Q: What does r2SCAN+U give for Fe9O14 (space group No. 14)?
A: The calculated band gap is 0.39 eV.

Task: estimate the r2SCAN result for Mn2FeBe (space group Imm2).
Answer: calculated band gap 0.00 eV

Task: estimate the r2SCAN+rVV10 result for TiIr2O7 (space group No. 10).
Answer: calculated band gap 0.00 eV

Task: estimate the r2SCAN+rVV10 result for BiIn3Te6 (space group No. 14).
Answer: calculated band gap 0.35 eV

Task: estimate the r2SCAN result for ScAlSiO5 (space group No. 62).
Answer: calculated band gap 4.94 eV

Q: What does r2SCAN give for Na2W4O13 (space group No. 12)?
A: The calculated band gap is 1.67 eV.
In the lab, Na2W4O13 (P-1) shows a band gap of 3.1 eV.

Task: estimate the r2SCAN result for BaSnRuO5 (space group No. 166).
Answer: calculated band gap 0.17 eV

Task: estimate the HSE06 result for NaBaAsO4 (space group No. 156).
Answer: calculated band gap 5.62 eV

Task: estimate the r2SCAN result for YZnON (space group No. 156).
Answer: calculated band gap 2.62 eV

Q: What does r2SCAN give for MgCdSi (space group No. 11)?
A: The calculated band gap is 0.00 eV.

Q: What does r2SCAN give for U2Os3Ir (space group No. 194)?
A: The calculated band gap is 0.00 eV.

Q: What does DD-r2SCANH with spin-orbit coupling give for I-Cu2WS4 (space group No. 121)?
A: The calculated band gap is 2.79 eV.
In the lab, it shows an optical gap of 2.1 eV (roughly, at an unstated temperature, by diffuse reflectance, on a powder).

Task: estimate the HSE06 result for Ag2SeO2 (space group No. 198) (NM calculation).
Answer: calculated band gap 1.50 eV

Task: estimate the HSE06+D3 result for Cu2Se3 (space group Cmc21).
Answer: calculated band gap 0.00 eV

Q: What does r2SCAN give for BaLa5Ga3 (space group No. 139)?
A: The calculated band gap is 0.00 eV.

Task: estimate the r2SCAN+rVV10 result for IrPtSnSiSb (space group Pnma).
Answer: calculated band gap 0.00 eV

Task: estimate the HSE06 result for Ag2FeGaTe4 (space group P-4m2).
Answer: calculated band gap 0.79 eV

Task: estimate the HSE06 result for Na2S5 (space group Pnma).
Answer: calculated band gap 2.37 eV

Task: estimate the GW (G₀W₀@r2SCAN) result for Li2Se2O7 (space group No. 2).
Answer: calculated band gap 7.35 eV

Task: estimate the GW (G₀W₀@HSE06) result for AgAsTeO6 (space group No. 163).
Answer: calculated band gap 3.23 eV

Task: estimate the HSE06 result for BaLa2Ge5 (space group No. 43).
Answer: calculated band gap 0.00 eV

Q: What does r2SCAN+U give for MgFeHfVO6 (space group No. 146)?
A: The calculated band gap is 1.17 eV.

Task: estimate the r2SCAN+rVV10 result for MgBe8C3N2 (space group No. 119).
Answer: calculated band gap 2.10 eV

Q: What does r2SCAN give for AuMoN (space group P-3)?
A: The calculated band gap is 0.00 eV.